First-principles data

rMS-RPBEl gives Mg4Ru2CuAg (space group No. 123) (superlattice with a 2 + 2 repeat) a calculated VBM–CBM gap of 0.00 eV. HSE06 gives Nb2IrPtSi2 (space group No. 14) (superlattice with a 2 + 2 repeat) a calculated VBM–CBM gap of 0.00 eV. HSE06 predicts that ordered RbIn0.5Ga0.5AsH (space group No. 156) (superlattice with a 2 + 2 repeat) has a calculated VBM–CBM gap of 1.01 eV. rVV10 gives HfNbSe2Te2 (space group No. 156) a calculated VBM–CBM gap of 0.00 eV. PBEsol predicts that AmOBr (space group P4/nmm) (remark: doubtful) has a calculated VBM–CBM gap of 0.00 eV. PBEsol predicts that CuAgAlFeS4 (space group No. 3) (superlattice with a 2 + 2 repeat) (remark: not the ground state) has a calculated VBM–CBM gap of 0.00 eV. PBEsol+DMFT predicts that Fe3Pd4Ni (space group No. 139) has a calculated VBM–CBM gap of 0.00 eV. PBEsol+DMFT gives MoPd2 (space group I4/mmm) a calculated VBM–CBM gap of 0.00 eV. TASK gives ordered Sr0.5Ca0.5NbO3 (space group No. 123) (superlattice with a 2 + 2 repeat) a calculated VBM–CBM gap of 0.00 eV. HSE06 gives ZnSiAsP (space group P-4) (2 + 2 superlattice) a calculated VBM–CBM gap of 1.90 eV. HSE06 gives Zr2Ti2IrCu (space group Pmm2) (2 + 2 superlattice) a calculated VBM–CBM gap of 0.00 eV. r2SCAN gives Nb2V2Pt (space group No. 13) (superlattice with a 2 + 2 repeat) a calculated VBM–CBM gap of 0.00 eV. CAM-B3LYP predicts that NaTaO3 (space group R3c) has a calculated VBM–CBM gap of 7.38 eV. Experimentally, NaTaO3 (perovskite, Pnma) has a band gap of 4.0 eV (powder, solid-state synthesis at 850 °C). AM05 gives ordered Mn2FeAl0.5Ga0.5 (space group No. 47) (superlattice with a 1 + 1 repeat) a calculated VBM–CBM gap of 0.00 eV. WC gives Ti4MnCr (space group No. 65) (superlattice with a 1 + 1 repeat) a calculated VBM–CBM gap of 0.00 eV. vdW-DF2 predicts that La2AlFeO6 (space group No. 166) (superlattice with a 2 + 2 repeat) has a calculated VBM–CBM gap of 0.00 eV. HSE06 predicts that NaCuClI (space group No. 156) has a calculated VBM–CBM gap of 2.99 eV. HSEsol+SOC gives Nb2Se3 (space group No. 11) a calculated VBM–CBM gap of 0.00 eV. Measurements on it find a band gap of 0 eV (a metal, no gap). HSE06 predicts that SnCdTe2 (space group P63mc) has a calculated VBM–CBM gap of 0.51 eV. r2SCAN gives Ti4SnSb (space group No. 187) (superlattice with a 1 + 1 repeat) a calculated VBM–CBM gap of 0.00 eV. HSE06 predicts that ScCoBC (space group No. 25) (superlattice with a 1 + 1 repeat) has a calculated VBM–CBM gap of 0.00 eV. optB88-vdW gives HfTaW2Si2 (space group No. 42) a calculated VBM–CBM gap of 0.00 eV. vdW-DF-C09 predicts that ordered Hf3Sn0.5Ge0.5N (space group No. 38) (superlattice with a 1 + 1 repeat) has a calculated VBM–CBM gap of 0.00 eV. r2SCAN+rVV10 predicts that CaF2 (space group No. 225) has a calculated VBM–CBM gap of 7.97 eV. When CaF2 (Fm-3m) is measured, the band gap is 12.0 eV (298 K).